With HSE06, we obtain for NaSrPu$_2$Te$_4$ (sodium strontium plutonium telluride) (space group P2/m, No. 10) a calculated energy band gap of 0.0 eV.

With HSE06, we obtain for tungsten trioxide (WO$_3$) (space group P2$_1$2$_1$2$_1$, No. 19) a calculated energy band gap of 3.1 eV. Measurements on WO3 (P21/c) find a band gap of 2.7 eV (n-type).

With HSE06, we obtain for Ba(O$_2$)F (space group Cm, No. 8) a calculated energy band gap of 2.1 eV.

With HSE06, we obtain for Ag$_5$PS$_4$Cl$_2$ (space group Amm2, No. 38) a calculated energy band gap of 2.6 eV. In experiments on it, the band gap is 2.71 eV (powder, UV-vis-NIR diffuse reflectance).